Pb3HfZr2Se9 (P3m1), at 4 GPa by DFT (r2SCAN) → cell length a 7.261 Å, c 9.169 Å, crystal density 6.716 g cm⁻³, nearest-neighbor distance averaged over all atoms 2.617 Å, minimum first-shell distance around Se 2.536 Å, maximum first-shell Se–neighbour separation r$_{max}$ 2.893 Å
CdMnSe2 (R-3m), +2.4% biaxial strain in the (0001) plane by DFT (PBEsol) → cell length a 3.955 Å, c 18.73 Å, crystal density 6.388 g cm⁻³, nearest-neighbor distance averaged over all atoms 2.734 Å, minimum first-shell distance around Cd 2.834 Å, maximum first-shell Cd–neighbour separation r$_{max}$ 2.834 Å
Ga2 Se1 Te1 (R3m), at 2 GPa by PBE+D3(BJ) → cell length a 3.887 Å, c 23.52 Å, crystal density 5.601 g cm⁻³, nearest-neighbor distance averaged over all atoms 2.489 Å, minimum first-shell distance around Ga 2.416 Å, maximum first-shell Ga–neighbour separation r$_{max}$ 2.614 Å
Al2 Ga3 In1 P6 (Pm) by DFT (PBE) → cell length a 5.571 Å, length of lattice vector b 3.942 Å, c 11.86 Å, crystal density 3.596 g cm⁻³, nearest-neighbor distance averaged over all atoms 2.396 Å, ∠(a, c) of the conventional cell 90.03 degrees
C1 Ge7 Pb2 Si6 (P3m1) by DFT (PBEsol) → cell length a 3.905 Å, c 26.47 Å, crystal density 5.241 g cm⁻³, nearest-neighbor distance averaged over all atoms 2.352 Å, minimum first-shell distance around C 1.901 Å, maximum first-shell C–neighbour separation r$_{max}$ 1.901 Å
In1 O4 Sc1 Zn1 (R3m), at 8 GPa by DFT (LDA) → cell length a 3.332 Å, c 25.58 Å, crystal density 5.857 g cm⁻³, nearest-neighbor distance averaged over all atoms 1.980 Å, minimum first-shell distance around Zn 1.920 Å, maximum first-shell Zn–neighbour separation r$_{max}$ 1.980 Å
Cu1 F1 I2 V1 (C2/m) by DFT (PBEsol) → cell length a 7.928 Å, length of lattice vector b 7.522 Å, c 7.691 Å, crystal density 5.739 g cm⁻³, nearest-neighbor distance averaged over all atoms 2.403 Å, ∠(a, c) of the conventional cell 102.2 degrees
sodalite-type Cd$_4$Al$_6$O$_{12}$S by DFT (PBE) → cell length a 8.943 Å, crystal density 3.880 g cm⁻³, nearest-neighbor distance averaged over all atoms 1.887 Å, minimum first-shell distance around O 1.772 Å, maximum first-shell O–neighbour separation r$_{max}$ 1.772 Å [lab value: a = 8.82 Å (powder)]